| compound | space group | system | functional | result | experimental value |
|---|---|---|---|---|---|
| MoPtS4 | P-3m1 | -1% uniaxial strain along [0001] | PBE+D3(BJ) | mean atomic volume 17.4 Å³ per atom | - |
| HfTiPtSe6 | P3m1 | - | PBE+D3(BJ) | DOS near E$_{F}$ (about ±0.2 eV) 0.226 states/eV per atom | - |
| Pb$_{2}$ZnCl$_{6}$ | No. 139 | - | DFT (PBE) | density ρ 5.126 g/cm³; mean nearest-neighbour distance 2.681 angstrom; unit cell dimension a 4.828 angstrom; unit-cell parameter c 19.25 angstrom; average of the 6 shortest interatomic distances from the Zn site 2.419 angstrom | - |
| MgGeO$_{3}$ | No. 155 | on the lattice of MgSnO3 | DFT (PBE) | theoretical minimum direct band gap 1.927 eV | unstrained MgGeO3 (Pbca): optical gap = 5.68 eV (polycrystal, 295 K, diffuse reflectance) |